[mBEEF] trigonal ZnHgMg2Te4 (space group P3m1): volume = 32.8 Å³/atom
[HSE06 hybrid DFT] tetragonal WNa4O5 (space group I4): volume = 12.8 Å³/atom
[r2SCAN meta-GGA] monoclinic Ni2Mo5 (space group C2/m), at 9 GPa: volume = 13.8 Å³/atom
[MACE-MPA-0 (machine-learned potential)] SrCaSn4 (space group P2/m): volume = 31.2 Å³/atom
[MACE-MPA-0+D3(BJ) (machine-learned potential)] orthorhombic C2H6Cl5TaTe (space group Cmc21), at 4 GPa: volume = 15.0 Å³/atom; vs experiment: C2H6Cl5TaTe (Cmc21) at ambient pressure: volume 17.25 Å³/atom (100 K, diffraction)
[r2SCAN meta-GGA] Au3Cu (space group Pm-3m), +1% biaxial strain in the (111) plane: volume = 16.3 Å³/atom; vs experiment: unstrained Au3Cu (Pm-3m): volume 17.07 Å³/atom (diffraction)
[PET-OMat-S (machine-learned potential)] monoclinic Co6Pd (space group C2/m): volume = 11.6 Å³/atom
[r²SCAN+rVV10] Sc3Hf2TaIr6 (space group Cmmm): volume = 16.7 Å³/atom
[r2SCAN meta-GGA] orthorhombic Pt5Co2Fe (space group Amm2): volume = 14.1 Å³/atom
[DFT (PBEsol)] orthorhombic PbNb5 (space group Cmmm): volume = 18.3 Å³/atom
[MACE-MPA-0 (machine-learned potential)] Y3Cu3AlIn2 (space group Amm2), Amm2 order with 33% unlike pairs: volume = 20.7 Å³/atom
[PET-OMat-S (machine-learned potential)] CuInSn2O6 (space group R3), -1.5% uniaxial strain along [0001]: volume = 12.8 Å³/atom
[HSE06 hybrid DFT] tetragonal PbGaKS4 (space group I-4): volume = 30.1 Å³/atom
[r²SCAN+D3(BJ)] rhombohedral In2S2Te (space group R3m), -1.5% axial strain in the [0001] direction: volume = 24.9 Å³/atom
[PET-MAD-S 1.6 (machine-learned potential)] Tl-2212 (Tl2Cu2CaBa2O8), +1.6% axial strain in the [100] direction: volume = 14.8 Å³/atom; vs experiment: unstrained Tl2Cu2CaBa2O8 (I4/mmm): volume 14.52 Å³/atom (diffraction)
[r2SCAN meta-GGA] triclinic Hg2SnGeBi3P (space group P1): volume = 32.5 Å³/atom